Formula & Symmetry & Case & Theory & Remark & Calculated band gap [eV] & lab value \\
\hline
molybdenum trioxide & Cmcm & +1% biaxial strain in the (010) plane & rev-vdW-DF2 & doubtful: the gap is so narrow that the bands may be crossed or inverted & 0.0 & unstrained MoO3 (orthorhombic alpha-MoO3, Pnma): band gap = 3.2 eV \\